Simulation summary

Crystal  Symmetry  System  Theory  Remark  Result  measured
hexagonal Ni3Sn  -  +1% uniaxial strain along [0001]  PBEsol  -  volume 12.5 Å³/atom  unstrained Ni3Sn (P63/mmc): volume 12.89 Å³/atom (diffraction)
Ag2 Al2 S3 Te1  C2, no. 5  -0.8% uniaxial strain along [001]  PBEsol  -  volume 22.7 Å³/atom  -
Fe6 Ge1 In1  P4/mmm, no. 123  +4.5% shear strain between [110] and [001]  MACE-MPA-0 (machine-learned potential)  -  energy relative to the unstrained cell 8.676 meV/atom; shear stress 4.717 GPa  -
TaNiCo4  F-43m  -  r2SCAN  doubtful  longitudinal speed of sound in a polycrystal 5.392 km/s; transverse speed of sound in a polycrystal 2.705 km/s; elastic Debye temperature 395.6 K  -
Pd3Zn2In  P4/mmm  -  LDA+SOC  -  density of states within about 0.2 eV of the Fermi level 0.392 states/eV per atom  -
Al2 Mn3 Pd1 Zr2  P3m1, no. 156  +0.8% biaxial strain in the (10-10) plane  r2SCAN  -  density of states within about 0.2 eV of the Fermi level 0.439 states/eV per atom; spin polarisation near the Fermi level -30.46 %; largest spin moment on one atom 3.927 μB  -
Au1 C2 Ge1 Hf4  P-6m2, no. 187  +3% biaxial strain in the (0001) plane  r2SCAN  -  strain normal to the (0001) plane -2.209 %  -
Ru1 Se1 Te1 Ti6  P-62c, no. 190  -  r2SCAN  -  volume 17.0 Å³/atom  -
Al1 As1 S1 Se3  P1, no. 1  -  MACE-MPA-0+D3(BJ) (machine-learned potential)  -  volume 25.0 Å³/atom  -
Ba2 Hg1 N1 Ru1  P4/mmm, no. 123  -  SevenNet-0 (machine-learned potential)  -  lowest optical phonon at the zone centre (negative if imaginary) 30.57 cm⁻¹  -
Heusler FeCo2Ga  -  +0.8% biaxial strain in the (001) plane  mBEEF  -  density of states within about 0.2 eV of the Fermi level 0.361 states/eV per atom; mean Fermi velocity 4.998 10⁵ m/s; spin polarisation near the Fermi level 9.69 %; largest spin moment on one atom 2.871 μB; energy relative to the unstrained cell 1.483 meV/atom; mean in-plane stress, positive in tension 2.432 GPa  -
Hg5 Mg1 Se6  R32, no. 155  -  r2SCAN  -  formation energy -0.35 eV/atom  -
Cl6 Mo1 Tl1  Fm-3m, no. 225  -  PBEsol  -  formation energy -0.86 eV/atom  -
Sr2FeTaO6  P4/mmm  +3% biaxial strain in the (001) plane, other dimensions held  PET-OMat-S (machine-learned potential)  -  energy relative to the unstrained cell 26.85 meV/atom; mean in-plane stress, positive in tension 10.21 GPa  -
SnSi8C  R3m  at 3 GPa  MACE-MPA-0 (machine-learned potential)  -  volume 19.1 Å³/atom  -
Co6 Ge1 Mn5  Immm, no. 71  -2% uniaxial strain along [001]  PBEsol  -  longest distance from Co to its first shell of neighbours 2.458 Å; mean transverse strain 0.573 %  -